First-principles data

Within r²SCAN, LiNi5O6 in C2/m, #12 is found to have a V/N of 8.8 Å3/atom. Within r²SCAN, KPt2Ge5 in I4/mcm, #140 is found to have a V/N of 24.5 Å3/atom. NaLi3Rh2O6 in C2/m was studied in r²SCAN, where its V/N equals 9.5 Å3/atom. NaBa2SrCdAsS3 in R3m was studied in r²SCAN, where its V/N equals 28.7 Å3/atom. BeSc2SiO6 in P2_1/c, #14 was studied in r²SCAN, where its V/N equals 8.6 Å3/atom. Within r²SCAN, tetragonal scheelite bismuth vanadate in I4_1/a, #88 is found to have a V/N of 12.7 Å3/atom. Experiment gives BiVO4 (Pbcn) a volume of 13.51 Å³/atom (diffraction). Within HSE, alpha-manganese orthosilicate is found to have a V/N of 11.6 Å3/atom. Measurements on it find a volume of 11.62 Å³/atom (diffraction). Within r²SCAN, Ba4Sb2O in Pnma, #62 is found to have a V/N of 38.3 Å3/atom. Measurements on Ba4Sb2O (I4/mmm) find a volume of 33.55 Å³/atom (diffraction). Co7Pt24Si in Pm-3m, #221 was studied in r²SCAN, where its V/N equals 14.5 Å3/atom. Within r2SCAN+rVV10, KSn6Ge24MoTe32 in R3m, #160 is found to have a V/N of 28.6 Å3/atom. Within r²SCAN, Li2ZnF4 in R-3, #148 is found to have a V/N of 12.8 Å3/atom. KSi3P3 in Pbam, #55 was studied in r2SCAN+rVV10, where its V/N equals 23.1 Å3/atom. Within r2SCAN+U+rVV10, copper germanate (CuGeO3) in Pmmn, #59 is found to have a V/N of 12.6 Å3/atom. As measured, CuGeO3 (Pmma) has a volume of 11.98 Å³/atom (diffraction). Within HSE, iron antimonate (FeSbO4) in P-42_1m, #113 is found to have a V/N of 11.0 Å3/atom. Ni3Al2Ge2 in R-3m was studied in GGA-PBEsol, where its V/N equals 13.2 Å3/atom. Within r2SCAN+rVV10, CsTa7Mo2N10 in P-6m2, #187 is found to have a V/N of 11.3 Å3/atom. Within r²SCAN, Mg3Nb6O11 in P-3m1, #164 is found to have a V/N of 11.8 Å3/atom. In the lab, it shows a volume of 11.80 Å³/atom (diffraction). CrNbSe5 in P2_1/m, #11 was studied in r2SCAN+rVV10, where its V/N equals 21.6 Å3/atom. Within r²SCAN, vaterite calcium carbonate in C2/c, #15 is found to have a V/N of 12.5 Å3/atom. In the lab, it shows a volume of 12.03 Å³/atom (diffraction). CeZr6Sn16TcO48 in C2/m was studied in r²SCAN, where its V/N equals 12.3 Å3/atom. Ti3ZnC2 in P63/mmc was studied in r²SCAN, where its V/N equals 12.6 Å3/atom. Lu17HfZr7Al15C32 in Cm, #8 was studied in r²SCAN, where its V/N equals 13.2 Å3/atom. Within r2SCAN+U, NiAs2O4 in P4_2/mbc, #135 is found to have a V/N of 13.8 Å3/atom. thallium tungstate (Tl2WO4) in I4/mmm, #139 was studied in r²SCAN, where its V/N equals 16.5 Å3/atom.